Simulation summary

Calculations on ordered GaTe0.5Se0.5 (space group R3m) with GW (G₀W₀@PBE) yield a theoretical direct gap E_g,dir of 0.800 eV. As measured, GaTe0.5Se0.5 (alloy, monoclinic, C2/m) has a band gap of 1.8 eV (nanostructure, photoluminescence).
With GW (G₀W₀@PBE), we obtain for rock-salt LiCl (+1.6% uniaxial strain along [001]) a theoretical direct gap E_g,dir of 8.989 eV. Measurements on unstrained LiCl (rock salt, Fm-3m) find a band gap of 9.4 eV (mostly low-temperature values).